Zn₃TeS₂ (Cc, #9), I_{Te} center / the study of a defect (r2SCAN, against HSE06's band edges) / mid-gap defect formation energy in the most favourable chemical-potential limit 0.29 eV
ZnGa₂GeN₄ (I4̄2m, #121) / r2SCAN / calculated minimum vertical gap between the valence and conduction bands 2.04 eV [measured: ZnGa2GeN4 (alloy, P63mc): band gap 3.02 eV]
Zr₂InN MAX phase(101̄0) surface / r2SCAN / work function φ 3.68 eV
In₂Se₂S (R3m, #160) / r2SCAN with spin-orbit coupling / Rashba character of the spin texture around the conduction band minimum in r²SCAN 100 % / proportion of conduction band edge spin polarization along one axis, r2SCAN meta-GGA 50 % / r2SCAN overall share of conduction-band-edge spins along a single axis 50 % / valley splitting energy at the top of the valence band with the r2SCAN meta-GGA 0.000 meV
SrAgO₂ (C2/m, #12) / r2SCAN / density 6.13 g cm⁻³ / energy relative to the most stable decomposition products 13 meV per atom / cohesive energy (E_coh) 4.23 eV per atom
Ag₂ZnGeSeS₃ (Cm, #8) / DD-r2SCANH with spin-orbit coupling / Eg^dir − Eg (DD-r2SCANH) 0.00 eV
ordered ZnTe₀.₅S₀.₅ (Cm, #8) / r2SCAN / hydrogenic donor ionization energy ED 22.4 meV / donor Bohr radius 32.0 Å / static dielectric constant for point-charge screening 10.0
Rb3BaNb4(PO4)8 (C2/m) / PBEsol / compression modulus 33 GPa
Al₂HfO₅ (Cmcm, #63) / DD-RSH-CAM with spin-orbit coupling / calculated VBM–CBM gap 8.55 eV
CaCu₃Co₄O₁₂ (Im3̄, #204) / r2SCAN / elongation of the equilibrium crystal habit 1 / flatness of the minimum-surface-energy crystal shape 1 / average surface energy γ_avg of the Wulff particle 1.229 J/m^2 / E_form (5 nm NP) -1.179 eV per atom
LaPdIn (P6̄2m, #189) / r2SCAN / shear modulus of elasticity 23 GPa / Young's modulus (Y) 63 GPa
Pd₅Se₄(103̄) surface (P2₁/c, #14) / r2SCAN / work function φ 5.34 eV
CaZr₃N₄ (Pm3̄m, #221) / r2SCAN / E_form -1.80 eV per atom
VFe (Fd3̄m, #227), no spin / r2SCAN / E_form 0.29 eV per atom
Ca2NiPtP2 (Pmc21), interstitial Na / r2SCAN / Eb of one added Na atom -1.84 eV / insertion voltage V_ins (one Na atom added) -1.84 V / effective volume of one added sodium atom 11.6 Å³ / net spin moment change of the simulation cell after inserting one sodium atom 0.00 Bohr magnetons
n = 3 Ruddlesden–Popper Sr₄Ti₃O₁₀, Y_{Ti} center / the study of a defect (r2SCAN, against HSE06's band edges) / mid-gap defect formation energy in the most favourable chemical-potential limit 1.59 eV